GFN1-xTB (tight binding) predicts that beta-silicon carbide ((001) in-plane biaxial strain of +2%) has an average volume per atom of 11.5 Å³ per atom. In the lab, unstrained SiC (F-43m) shows a volume of 10.35 Å³/atom (diffraction). DFT-LDA gives hexagonal GST-225 (space group P-3m1) ((0001) in-plane biaxial strain of -2.4%) an average volume per atom of 28.1 Å³ per atom. PBE+D3(BJ) gives monoclinic chromium difluoride (CrF2) (space group P21/c) ((100) in-plane biaxial strain of +2.4%) an average volume per atom of 13.4 Å³ per atom. When unstrained CrF2 (P21/c) is measured, the volume is 12.96 Å³/atom (diffraction). GGA-PBEsol gives RuMnO4 (space group Pmmm) (-3% biaxial strain in the (001) plane, other dimensions held) a net spin moment of 0.01 Bohr magnetons per atom. GGA-PBEsol gives orthorhombic ZrNiGe2 (space group Pmn21) ((010) in-plane biaxial strain of +2%) a D(E) averaged from about 0.2 eV below to about 0.2 eV above E_F of 0.412 states/eV per atom, a strain energy E_s of 7.891 meV per atom and a mean biaxial stress (tension positive) of 3.978 GPa. GGA-PBE predicts that AlBN2 (space group P-4m2) (-1% biaxial strain in the (100) plane) (remark: without LO-TO splitting) has a highest optical phonon frequency at Γ of 940 cm^-1. GGA-PBEsol predicts that trigonal Y2NAs (space group P3m1) has a conduction-band effective mass of 0.30 m_0. GGA-PBE predicts that cubic TiWNi4 (space group F-43m) has a ρ of 10.39 g cm⁻³, a mean nearest-neighbor separation of 2.495 Å, a lattice parameter a of 6.681 Å and an average Ni-site bond length (6 nearest neighbors) of 2.362 Å.